vacancy-ordered double perovskite Cs2SnCl6
functional: GW (G₀W₀@PBE)
computed band gap E_g: 5.26 eV
experimental value: optical gap 4.89 eV (powder, diffuse reflectance)

BiCrO3 (R32, #155), [0001] axis strained uniaxially by -2%
functional: PBE0
computed band gap E_g: 2.85 eV
experimental value: unstrained BiCrO3 (C2/c): band gap 2.7 eV (approximate value)

CdZnSn2O6 (R3, #146)
functional: PBE
computed band gap E_g: 1.08 eV

CdMg4O5 (I-4m2, #119)
functional: r2SCAN
computed band gap E_g: 2.35 eV

InAl3Sb4 (Pmm2), -1.5% biaxial strain in the (100) plane
functional: HSE06@PBE
computed band gap E_g: 1.30 eV

ZrTiGe2 (Pmn2_1, #31)
functional: WC
computed band gap E_g: 0.00 eV

lonsdaleite (C)
functional: HSE06@PBE
computed band gap E_g: 4.42 eV
experimental value: C (phase not stated): band gap 5.5 eV (indirect)

AuInSn2 (P-3m1, #164)
functional: PBEsol
computed band gap E_g: 0.00 eV